Simulation summary

At the HSE06 level, Ba2Sr2SbBiO [I4mm] (1 + 1 superlattice) shows a volume of 34.8 Å³ per atom.
Experiment gives In (I4/mmm) a volume of 26.02 Å³/atom (diffraction). At the PBEsol level, hcp indium metal shows a volume of 25.8 Å³ per atom.
At the SCAN+rVV10 level, ordered KBr$_{0.5}$Cl$_{0.5}$ [P4/mmm] (superlattice with a 1 + 1 repeat) shows a volume of 32.6 Å³ per atom.
At the r2SCAN level, fergusonite lutetium orthoniobate [C2/c] shows a volume of 11.9 Å³ per atom.
At the PET-OMAD-S (machine-learned potential) level, ordered ZrTe$_{0.5}$Se$_{0.5}$ [P2$_1$/c] (superlattice with a 2 + 2 repeat) shows a volume of 21.9 Å³ per atom.
According to HSE06, Al2 As1 Bi1 Cs2 H2 [P3m1] (superlattice with a 2 + 2 repeat) has a volume of 27.5 Å³ per atom.
At the PBEsol level, Mo2W2Ir2PtAg [Pmm2] (1 + 1 superlattice) shows a volume of 14.9 Å³ per atom.
According to PET-OMat-S (machine-learned potential), HfZrCN [P-6m2] (2 + 2 superlattice) has a volume of 12.4 Å³ per atom.
According to r2SCAN, Ga1 Pt1 Ta6 [Pm$\bar{3}$] has a volume of 17.3 Å³ per atom.
At the PET-OMAD-S (machine-learned potential) level, Bi2 Cs3 K2 Rb1 [P3m1] shows a volume of 50.1 Å³ per atom.
According to r2SCAN, AlSiP [P3m1] has a volume of 20.5 Å³ per atom.
At the PBEsol level, CaZnOS [P63mc] shows a volume of 17.0 Å³ per atom.
According to r2SCAN, Lu1 Y1 [P$\bar{6}$m2] (superlattice with a 1 + 1 repeat) has a volume of 31.3 Å³ per atom.
According to HISS, Co1 Fe1 Ga2 Ir2 Mn2 [P$\bar{4}$m2] has a volume of 13.9 Å³ per atom.
According to MACE-MPA-0 (machine-learned potential), Rh1 Ta1 [Pmma] has a volume of 16.0 Å³ per atom.
At the PET-OMat-S (machine-learned potential) level, ordered PdAl$_{0.5}$Ga$_{0.5}$ [P4/mmm] (superlattice with a 1 + 1 repeat) shows a volume of 14.9 Å³ per atom.
At the LDA level, Ge1 Ni1 Si1 [P4/mmm] (superlattice with a 2 + 2 repeat) shows a volume of 13.8 Å³ per atom.
According to r2SCAN, Ti5V [P-62m] (remark: doubtful: a missing or small moment may come from starting with too little spin, or none) has a volume of 16.7 Å³ per atom.
According to PBEsol, Bi1 Nb1 Ti1 [P4/nmm] has a volume of 19.2 Å³ per atom.
At the PET-OMAD-S (machine-learned potential) level, Ta2 W1 [P4/mmm] shows a volume of 16.9 Å³ per atom.
According to r2SCAN, Fe1 Nb1 V1 [P4/mmm] (superlattice with a 1 + 1 repeat) (remark: doubtful) has a volume of 14.5 Å³ per atom.
In experiments on GeS2 (I-42d), the volume is 22.88 Å³/atom (diffraction). At the r2SCAN+D3(BJ) level, germanium disulphide [P4$_2$/nmc] shows a volume of 22.1 Å³ per atom.
At the WC level, Ge1 Ti3 [Cmcm] shows a volume of 15.5 Å³ per atom.
At the PBEsol level, Cd1 Pb1 Zr6 [P4/nmm] (superlattice with a 2 + 2 repeat) shows a volume of 21.7 Å³ per atom.
At the r2SCAN level, TiCuAu [P6/mmm] (1 + 1 superlattice) shows a volume of 15.3 Å³ per atom.
According to PBEsol, Cu2 Ge1 Se2 Te1 [Cmc2$_1$] has a volume of 22.7 Å³ per atom.
According to PBEsol, Cd2 S1 Se1 Te2 Zn2 [C2] (superlattice with a 1 + 1 repeat) has a volume of 26.8 Å³ per atom.
According to r2SCAN, Fe1 Mn1 Zn2 Zr4 [P4/mmm] (superlattice with a 1 + 1 repeat) has a volume of 17.2 Å³ per atom.
According to PBEsol, Cu4NiAg [Amm2] has a volume of 12.1 Å³ per atom.
At the r2SCAN level, Ag1 As1 Ga3 P1 Se2 [Pmm2] (superlattice with a 1 + 1 repeat) shows a volume of 23.1 Å³ per atom.
At the PBEsol level, marcasite osmium dinitride shows a volume of 8.9 Å³ per atom.
At the PET-OMAD-S (machine-learned potential) level, Pd1 Pt1 Si2 Zr1 [I$\bar{4}$m2] shows a volume of 15.6 Å³ per atom.